Simulation summary

DFT-HSE06 gives Al2In2Si3O10 [No. 43] a calculated direct gap E_g^dir of 4.55 eV.

DFT-r2SCAN predicts that PrB4C2 [I4/mmm] has a theoretical density of 5.62 g cm⁻³ and a DOS at E_F of 0.114 per eV per atom.

an independent-particle absorption spectrum (r²SCAN+rVV10, shifted to HSE06's gap) gives AgI2 [P21/c] a 589 nm birefringence of 4.271 and a calculated energy of the absorption threshold above the fundamental gap of 0.47 eV.

r²SCAN+rVV10 predicts that vacancy-ordered double perovskite potassium hexachlorotitanate has a volume per atom of 25.2 Å^3/atom. Experimentally, it has a volume of 26.08 Å³/atom (diffraction).

r²SCAN+D3 predicts that Lu2OH2I2 [R3m] has a theoretical density of 7.83 g cm⁻³ and a formation energy ΔE_cp relative to the most competing phases of 51 meV/atom.

DFT-r2SCAN predicts that Fe2Se3 (iron(III) selenide) [No. 9] has a formation energy from the elements of -0.31 eV atom⁻¹.

r²SCAN+D4 predicts that BiLuTe3 [No. 160] has a volume per atom of 34.0 Å^3/atom.

G0W0@r²SCAN gives HgGaBSe4 [Pc] (gap: G0W0, wavelength: 589, thickness: 500) a calculated G0W0 band gap used for the scissor correction of the spectrum of 2.39 eV.

DFT-HSE06 predicts that Zr2LiTe3 [No. 160] has a theoretical density of 6.55 g cm⁻³.

r²SCAN+rVV10 predicts that RbGeIBr2 [No. 26] has a formation energy from the elements of -1.08 eV atom⁻¹.

Boltzmann equation in PBEsol predicts that Th2O2NF [No. 166] (temperature: 300) has a mean κ_L at room temperature (BTE, PBEsol) of 8.90 W/(m·K).

DFT-HSE06 predicts that SbBr3 (antimony tribromide) [No. 194] has a calculated direct gap E_g^dir of 3.36 eV.

DFT-HSE06 gives GaScAg2F12 [No. 2] a calculated bandgap of 2.49 eV.

DFT-HSE06 predicts that GaHgAgSe3 [No. 5] has a calculated direct gap E_g^dir of 1.41 eV.

DFT-r2SCAN predicts that Sr2Pt4As3 [I-4m2] has a spectral width of the hyperbolic region of 0.09 eV, a chroma C* of 7, a L* of 71, a colour coordinate a* of 6, a CIE b* of 4 and a minimum plasma energy over polarizations of 1.65 eV.

r²SCAN+rVV10 predicts that Cs2Zr2O5 [C2/m] has a theoretical density of 4.80 g cm⁻³, a formation energy ΔE_cp relative to the most competing phases of 54 meV/atom and a cohesive energy of the solid of 6.12 eV atom⁻¹.

r²SCAN+rVV10 gives CsCdSb [P63/mmc] a calculated Kane energy parameter of the lowest vertical band-to-band transition of 10.71 eV and a calculated energy of the absorption threshold above the fundamental gap of 0.03 eV.

DFT-HSE06 predicts that Rb3VO2S2 [Fmm2] has a calculated bandgap of 3.26 eV.

DFT-r2SCAN gives SnSr2GeO6 [No. 87] a net magnetic moment μ of 0.00 μ_B/atom.

DFT-r2SCAN gives Ti3FeTe6 [No. 162] a theoretical density of 6.29 g cm⁻³, a formation energy ΔE_cp relative to the most competing phases of 68 meV/atom, a cohesive energy of the solid of 3.91 eV atom⁻¹ and a DOS at E_F of 0.53 per eV per atom.

Boltzmann equation in PET-MAD (on a structure that the potential relaxed and DFT didn't) gives Na2S (sodium sulphide) [No. 62] (temperature: 300) a thermal-conductivity-weighted median phonon mean free path at room temperature from the BTE with a machine-learning interatomic potential of 2.9 nm.

DFT-HSE06 gives AlGaCdTe4 [No. 82] a calculated bandgap of 2.07 eV.

DFT-r2SCAN predicts that ZrGeAs [No. 129] has a r2SCAN resistivity of a square wire of width 8 nm at room temperature of 31.7 μΩ·cm.

r²SCAN+rVV10 predicts that Zr2I3Cl [No. 31] has a theoretical density of 5.48 g cm⁻³, a formation energy ΔE_cp relative to the most competing phases of 42 meV/atom and a cohesive energy of the solid of 4.19 eV atom⁻¹.

isotropic Eliashberg theory in PBEsol predicts that Sr3Ag2O4Cl2 [I4/mmm] has an isotropic Eliashberg T_c of 0.0 K.

DFT-r2SCAN predicts that Ga2BeSe4 [No. 121] has a m_h* along the heaviest direction of 0.73 m_0, a splitting between the top two valence bands at the VBM of 0.00 eV, a closest approach in energy of the next band to the lowest conduction band in the vicinity of the CBM of 1.19 eV, a minimum splitting between the top two valence bands near the VBM of 0.00 eV, an energy separation between the CBM and the opposite-spin conduction band edge of 0.00 eV and an energy separation between the VBM and the opposite-spin valence band edge of 0.00 eV.

DFT-r2SCAN gives Cu6P2S [No. 164] a volume per atom of 13.7 Å^3/atom.

r²SCAN with independent particles and G0W0's gap predicts that alpha-tin monoselenide has an independent-particle electronic dielectric constant of 17.64, a difference in optical absorption threshold between polarizations of 0.38 eV, a photovoltaic efficiency limit for an absorber thickness of 500 nm of 24.1 % and an optical absorption coefficient α at 1064 nm of 1.24 per μm. In experiments on SnSe (Pnma), the electronic permittivity is 18 (single crystal, along b, 295 K, far-infrared reflectance).

strained cells' levels (r²SCAN, without spin-orbit coupling) predicts that Ge2AsP3 [No. 62] (temperature: 300, bands: hse06, carriers: holes, doping: 19) has a DP constant for holes of 2.5 eV.

PBEsol, harmonic predicts that Co2SmN2 [No. 139] has a lowest Γ-point optical phonon frequency (PBEsol, negative if imaginary) of -118 1/cm, a GGA-PBEsol frequency of the top Gamma-point phonon excluding the LO shift of 571 1/cm, a PBEsol-calculated frequency of the lowest-lying cell-doubling phonon (negative for an unstable mode) of -136 1/cm, a largest imaginary phonon frequency from PBEsol (shown as negative, 0 if none) of -136 1/cm and a maximum lattice vibrational frequency at the PBEsol level of 571 1/cm.

Boltzmann equation in PET-MAD, on a structure that the potential relaxed and DFT didn't predicts that Ba2SrBr4Cl2 [Pm] (temperature: 300) has an average κ_L at room temperature (MLIP, BTE) of 0.49 W/(m·K), a phonon thermal conductivity in the direction of highest conductivity at room temperature from Boltzmann transport calculations with an ML potential of 0.51 W/(m·K), a lowest directional lattice thermal conductivity at room temperature from the Boltzmann transport equation with a machine-learning interatomic potential of 0.46 W/(m·K), a κ_ph anisotropy ratio (max/min, 300 K, MLFF + BTE) of 1.11, a κ_L,avg (300 K, isotopically pure, BTE, MLIP) of 0.49 W/(m·K) and a mean relative phonon linewidth at room temperature (BTE, machine-learning potential) of 6.9 %.

DFT-HSE06 predicts that Tl2TeBr6 [No. 128] has a calculated direct gap E_g^dir of 2.84 eV. In experiments on Tl2TeBr6 (P4/mnc), the optical gap is 2.06 eV (optical).